CsBi4Te6 (space group C2/m); revPBE+D3; cell volume per atom 35.8 A^3/atom; vs lab value: volume 36.49 Å³/atom (293 K, diffraction)
ceria (CeO₂); optB86b-vdW; bulk modulus B0 183 GPa; vs lab value: bulk modulus 220 GPa (fluorite)
Ruddlesden-Popper Sr2TiO4 (space group I4/mmm); r2SCAN meta-GGA; maximum Gamma-point phonon wavenumber with the LO-TO correction 723 1/cm
Ba2ZrS4 (space group I4/mmm); r2SCAN+D3; cell volume per atom 27.6 A^3/atom